DFT results

## alpha-UOF4, sulfur replacing fluorine (S_F) (site 3 of 3), 1 in 24
DFT (PBEsol) results
remark: doubtful: the result may have an error that comes from the set-up or the analysis
mean distance between the dopant and its 2 nearest neighbours: 2.680 angstrom

## Ti2AgAl3 (C2/m, monoclinic), gold replacing silver (Au_Ag), 1 in 6
r2SCAN-L results
remark: doubtful: it includes the strain energy of another functional's geometry
ΔE_sub: -0.77 eV

## Ca2RhNi3Sb4 (P-4m2, tetragonal)
HSE06 hybrid DFT results
density of states N(E) averaged over approximately EF ± 0.4 eV: 0.440 states/eV per atom

## Zr8ZnN4 (P-1, triclinic), neutral nitrogen vacancy defect (Vac_N), 26-atom cell, from the pure elements
BLYP results
remark: doubtful: it includes the strain energy of another functional's geometry
E_form: 4.04 eV

## TiZr2TaSe8 (C2/m, monoclinic), neutral selenium vacancy defect (Vac_Se) (site 3 of 4), 24-atom cell
optB88-vdW results
density of states N(E) averaged over approximately EF ± 0.4 eV: 0.366 states/eV per atom

## TiNbAl2 (P4/mmm, tetragonal), neutral niobium vacancy defect (Vac_Nb), 32-atom cell, from the pure elements
rev-vdW-DF2 results
remark: doubtful: it includes the strain energy of another functional's geometry
E_form: 1.63 eV

## DyNi2Ge2 (I4/mmm, tetragonal), silicon replacing germanium (Si_Ge), 25% Si
PBEsol+SOC results
density of states N(E) averaged over approximately EF ± 0.4 eV: 1.533 states/eV per atom
net spin magnetisation per cell: 9.555 Bohr magnetons
max. atomic spin moment ms: 4.596 Bohr magnetons
maximum on-site orbital magnetic moment (absolute value): 2.771 Bohr magnetons

## anti-ThCr2Si2-type La2BiO2, cerium replacing lanthanum (Ce_La), 25% Ce
HSE06 hybrid DFT results
density of states N(E) averaged over approximately EF ± 0.4 eV: 0.293 states/eV per atom

## rocksalt PbSe, rhodium replacing lead (Rh_Pb), 1 in 16
SOGGA11-X results
net spin magnetisation per cell: 0.998 Bohr magnetons
max. atomic spin moment ms: 0.886 Bohr magnetons

## MgAg2InF7 (Imma, orthorhombic)
r2SCAN meta-GGA results
cell parameter a: 7.466 angstrom
lattice constant b: 10.58 angstrom
length of lattice vector c: 7.804 angstrom
experiment: a = 7.495, b = 10.62, c = 7.832 Å (powder, on the paper's own axes)

## SrAg2GaSn(010) slab (Imm2, orthorhombic), 9.0 Å film
DFT-LDA results
remark: doubtful: it includes the strain energy of another functional's geometry
γ_surf: 0.94 J/m2

## Cu2SnS2Se(110) slab (Cmc21, orthorhombic), 11.6 Å film
WC results
remark: doubtful: it includes the strain energy of another functional's geometry
γ_surf: 0.45 J/m2

## ScV2Ga4 (I4/mmm, tetragonal), neutral antisite gallium on the vanadium sublattice (Ga_V), 28-atom cell, from the pure elements
PET-OMat-S (machine-learned potential) results
E_form: 0.98 eV

## Ti2PdCu2 (P4/nmm, tetragonal)
r2SCAN meta-GGA results
mean atomic volume: 14.2 Å3/atom

## TiNi2Si2(100) slab (P4/nmm, tetragonal), 3.6 Å film
DFT (PBEsol) results
calculated E_gap: 0.00 eV

## RbBrF2 (R-3m), (11-20) surface, 6.8 Å film
N12 results
remark: doubtful: it includes the strain energy of another functional's geometry
γ_surf: 0.10 J/m2

## MnP-type PdSi (Pnma, orthorhombic)
DFT (PBEsol) results
mean atomic volume: 14.5 Å3/atom
experiment: volume 14.51 Å³/atom (diffraction)

## Co2AgAl3(110) slab (P4/mmm, tetragonal), 4.0 Å film
SevenNet-l3i5 (machine-learned potential) results
γ_surf: 1.48 J/m2

## LiCaAlN2 (P21/c, monoclinic), bismuth replacing calcium (Bi_Ca), 1 in 8
HSE06 hybrid DFT results
calculated largest energy gap near the Fermi level: 1.616 eV
calculated highest occupied to lowest unoccupied eigenvalue gap: 1.075 eV
net spin magnetisation per cell: 1 Bohr magnetons
max. atomic spin moment ms: 0.119 Bohr magnetons

## Cu3Zn (Pm-3m), (111) surface, 8.4 Å film
LDA (VWN) results
density of states N(E) averaged over approximately EF ± 0.2 eV: 0.423 states/eV per atom

## Cu3Sn(111) slab (Pm-3m, cubic), 6.6 Å film
DFT-LDA results
remark: doubtful
workfunction: 4.79 eV

## CrPd4Au4(100) slab (I4/mmm, tetragonal), 8.4 Å film
BEEF-vdW results
remark: not the ground state
calculated E_gap: 0.00 eV

## PdAuSnSb, (11-20) thin film, about 8 Å thick, with Si for the outermost Sn
DFT (PBEsol) results
mean NN distance: 2.493 angstrom
geometric thickness (center to center of the outermost atoms): 6.827 angstrom
separation between a replacement atom and the closest atom in the rest of the thin film: 2.316 angstrom

## TiCu7Al5 (C2, monoclinic), neutral aluminum vacancy defect (Vac_Al) (next to 5 Al, 8 Cu and 1 Ti), 26-atom cell, from the pure elements
HSE06 hybrid DFT results
remark: doubtful: it includes the strain energy of another functional's geometry
E_form: 2.28 eV

## ScHf4Rh5 (P4/mmm, tetragonal)
HSE06 hybrid DFT results
calculated E_gap: 0.00 eV

## CuMnSnSe4 (Imma, orthorhombic), neutral manganese vacancy defect (Vac_Mn), 28-atom cell
DFT (PBEsol) results
density of states N(E) averaged over approximately EF ± 0.4 eV: 0.477 states/eV per atom
spin polarization P close to the Fermi level: -1.87 %
net spin magnetisation per cell: 8.559 Bohr magnetons
max. atomic spin moment ms: 3.214 Bohr magnetons

## 6H-Ba4Ta2O9 (P63/m, hexagonal), germanium replacing tantalum (Ge_Ta), 1 in 4
DFT (PBEsol) results
net spin magnetisation per cell: 1 Bohr magnetons
max. atomic spin moment ms: 0.202 Bohr magnetons

## V4Mo5(110) slab (C2/m, monoclinic), 11.2 Å film
r2SCAN meta-GGA results
γ_surf: 3.24 J/m2

## ZrTiO4 (P-421m), (100) surface, 4.7 Å film
HSE06 hybrid DFT results
calculated E_gap: 5.28 eV
experiment: bulk ZrTiO4 (alloy, Pbcn): band gap 3.65 eV (diffuse reflectance at room temperature)

## CrMnAl2, (110) film, about 10 Å thick, with Ga for the outermost Al
r2SCAN meta-GGA results
remark: doubtful
magnetic moment per atom: 0.01 μ_B/atom

## inverse Heusler Fe2CoSi (F-43m), (110) surface, 5.9 Å film
HISS results
remark: doubtful: it includes the strain energy of another functional's geometry
γ_surf: 1.26 J/m2

## BaAlSnH (P3m1), (11-20) surface, 9.1 Å film
DFT-LDA results
calculated E_gap: 0.45 eV